DFT results

| formula | space group | system | functional | volume [Å³/atom] | measured |
|---|---|---|---|---|---|
| B1 cadmium telluride | - | - | CHGNet 0.3.0 (machine-learned potential) | 28.9 | CdTe (F-43m): volume = 34.01 Å³/atom (diffraction) |
| C3H6N8 | P-1 | at 3 GPa | r²SCAN+D3(BJ) | 7.5 | C3H6N8 (P-1) at ambient pressure: volume = 8.57 Å³/atom (150 K, diffraction) |